Calculated properties

| Formula | Space group | System | Method | Remark | Result | observed |
|---|---|---|---|---|---|---|
| BaBi2O6 | P-31m | - | r2SCAN meta-GGA | - | cell volume per atom 17.5 Å³/atom | - |
| Lu3 P1 S3 | Pm-3m | - | r2SCAN meta-GGA | - | shear modulus G 62 GPa; Young's modulus 151 GPa | - |
| K2 Pa1 Te4 Tl1 | I-42m | - | r2SCAN+rVV10 | - | cell volume per atom 37.5 Å³/atom | - |
| B2 Mn1 O6 V1 | P-1 | - | r2SCAN+U | - | cell volume per atom 9.3 Å³/atom | - |
| Tb3Ta2B10 | P6/mmm | - | GGA-PBE | - | ρ 9.73 g/cm³; E_compound − E_competing phases -23 meV per atom; D(E_F) 0.17 per eV per atom | - |
| GaTeCl | Pnnm | - | r2SCAN+rVV10 | - | bulk modulus K 22 GPa | - |
| Ge1 Li8 Mg1 | P4/n | - | GGA-PBE | - | cell volume per atom 17.6 Å³/atom | - |
| InGeTe3 | R-3 | - | r2SCAN+rVV10 | - | ρ 5.95 g/cm³; E_compound − E_competing phases -39 meV per atom; atomisation energy per atom 3.11 eV/atom | - |
| CePoO4 | P4/mmm | - | HSE06 hybrid DFT | - | calculated band-gap energy 2.25 eV | - |
| CoGe3Se8 | P-3m1 | - | r2SCAN+rVV10 | - | ρ 6.01 g/cm³; E_compound − E_competing phases 92 meV per atom; atomisation energy per atom 3.46 eV/atom; D(E_F) 0.21 per eV per atom | - |
| B6 Mo1 V1 W2 | Amm2 | - | r2SCAN meta-GGA | - | cell volume per atom 9.1 Å³/atom | - |
| Ag1 Cs6 Sb1 Te1 | Imm2 | - | r2SCAN+rVV10 | - | ρ 3.66 g/cm³; E_compound − E_competing phases 88 meV per atom; atomisation energy per atom 2.05 eV/atom | - |
| Cl4 Pb1 | R-3m | - | GGA-PBE | - | cell volume per atom 39.2 Å³/atom | Cl4 Pb1 (C2/c): volume = 30.40 Å³/atom (150 K, diffraction) |
| P3 Sc1 Zn3 | P6_3/mmc | - | HSE06 hybrid DFT | - | cell volume per atom 18.6 Å³/atom | - |
| F1 Mn1 O1 | Pmmn | - | r2SCAN+rVV10 | - | ρ 4.60 g/cm³; E_compound − E_competing phases 104 meV per atom; atomisation energy per atom 4.79 eV/atom; D(E_F) 0.28 per eV per atom | - |
| Mn3Cr2S6 | P-31m | - | r2SCAN+rVV10 | - | ρ 4.12 g/cm³; E_compound − E_competing phases 81 meV per atom; atomisation energy per atom 4.33 eV/atom | - |
| H6 Mg4 Pt3 | Im-3m | - | r2SCAN meta-GGA | - | ΔE_f -0.55 eV/atom | - |
| Be3 Ni7 Zn2 | P4/mmm | - | r2SCAN meta-GGA | - | ΔE_f -0.29 eV/atom | - |
| Ga3 Gd1 Ni1 Zn1 | Cmcm | - | r2SCAN meta-GGA | - | calculated band-gap energy 0.00 eV | - |
| S1 Ti1 | R-3m | - | GGA-PBE | - | cell volume per atom 15.2 Å³/atom | volume = 14.86 Å³/atom (diffraction) |
| Ba1 N2 Si1 | Cmce | - | r2SCAN+rVV10 | - | ρ 5.33 g/cm³; E_compound − E_competing phases -134 meV per atom; atomisation energy per atom 5.61 eV/atom | - |
| B1 Rh3 Ta1 | Pm-3m | - | r2SCAN meta-GGA | - | bulk modulus K 261 GPa | - |
| Mn3SeS2 | Imm2 | - | r2SCAN meta-GGA | - | ρ 3.80 g/cm³; E_compound − E_competing phases 5 meV per atom; atomisation energy per atom 4.08 eV/atom | - |
| Cr2F5 | C2/c | element: Cr | r2SCAN+U+V (U and V by linear response) | - | largest magnetic moment on any atom calculated with r2SCAN+U+V 3.11 μB | - |
| F6 Fe2 Li1 | C2/m | - | r2SCAN+U | the magnetic order is undecided | maximum atomic magnetic moment μ_max 4.04 μB; net magnetization 0.11 T; min(E_non-FM) − E_FM -31 meV per magnetic atom | - |
| As2 B1 Ga1 | I-42d | - | HSE06 hybrid DFT | - | calculated E_g (direct) 1.61 eV | - |
| covellite CuS | P63/mmc | - | r2SCAN meta-GGA | - | cell volume per atom 16.8 Å³/atom | volume = 16.97 Å³/atom (diffraction) |
| H1 Pt1 Rb1 | Cmcm | - | r2SCAN meta-GGA | - | net magnetic moment μ 0.00 μB per atom | - |
| Ti2AlB6 | P6/mmm | - | GGA-PBE | - | bulk modulus K 225 GPa | - |
| Ba1 O3 Th1 | Imma | - | HSE06 hybrid DFT | - | calculated band-gap energy 5.10 eV | - |
| F3 Fe2 O5 Rh2 | Amm2 | - | r2SCAN+U | - | net magnetic moment μ 0.07 μB per atom | - |
| CeNb2O6 | Cmmm | - | r2SCAN+U | - | ΔE_f -3.27 eV/atom | - |